Simulation summary

Ga4 Mn1 in Im-3m | vdW-DF2 | density of states N(E) averaged over approximately EF ± 0.4 eV 0.414 states/eV per atom | highest spin magnetic moment among all atomic sites 0.954 μ_B [experiment: ordered moment = 0.8 μB (for Mn, at 1.5 K, by neutron powder diffraction, on a polycrystal)]
ZrSi2O6 in C2/c, (001) surface, 10.2 Å film | SCAN+rVV10 | electron affinity χ 2.56 eV
Mg1 P2 in Cmce, lead dopant on a phosphorus site (3-fold site), sublattice concentration 1/48 | r2SCAN+rVV10 | theoretical largest spacing between adjacent energy levels near the Fermi level 0.236 eV | theoretical gap between the highest occupied and lowest unoccupied levels 0.236 eV
Nb2Ni3Si in R-3m, neutral Si-on-Ni antisite, 24-atom cell, from the pure elements | PET-OMat-S (machine-learned potential) | energy of formation -1.36 eV
KAgSiF6 in P312, neutral O interstitial, 27-atom cell | LDA | theoretical largest spacing between adjacent energy levels near the Fermi level 2.451 eV | theoretical gap between the highest occupied and lowest unoccupied levels 0.000 eV
At6 Cs2 Po1 in Fm-3m | PBEsol | heat of formation -0.91 eV atom⁻¹
In5 Sn3 in P4/mmm | PBEsol | density of states N(E) averaged over approximately EF ± 0.4 eV 0.464 states/eV per atom
Cu1 Pt4 (110) in I4/m, thickness t = 12.9 Å | PBEsol | vacuum work function 5.43 eV